Q: What does BEEF-vdW give for Sc₅As₄Te (#71)?
A: The V/N is 22 Å3/atom.

Q: What does SevenNet-l3i5 (machine-learned potential) give for Ni₅Si (#12)?
A: The V/N is 11 Å3/atom.

Task: estimate the SG4 result for MgHg₄Zn₂Te₇ (#44).
Answer: V/N 32 Å3/atom

Task: estimate the optB88-vdW result for Sc₂Y₂GaN₅ (#166).
Answer: V/N 12 Å3/atom

Q: What does GGA-PBEsol give for MnSiAl₂ (#139)?
A: The V/N is 13 Å3/atom.

Task: estimate the GGA-PBEsol result for SrLi2InGe (I4mm).
Answer: V/N 23 Å3/atom

Q: What does EAM (force field) give for Ta4Ni3 (P6/mmm)?
A: The V/N is 15 Å3/atom.

Task: estimate the EAM (force field) result for Fe₅Ni₆Al (#71).
Answer: V/N 12 Å3/atom

Task: estimate the GGA-PBEsol result for CdZn₂Te₃ (#156).
Answer: V/N 30 Å3/atom

Task: estimate the HSE06+D3(BJ) result for C₁₀H₆O₆ (#15) (P = 3 GPa).
Answer: V/N 9 Å3/atom
Experimentally, C10H6O6 (C2/c) at ambient pressure has a volume of 10.47 Å³/atom (296 K, diffraction).

Task: estimate the GGA-PBEsol result for CoAlSi (#62).
Answer: V/N 13 Å3/atom

Q: What does Stillinger-Weber (force field) give for Cd₇ZnS₆Se₂ (#156)?
A: The V/N is 25 Å3/atom.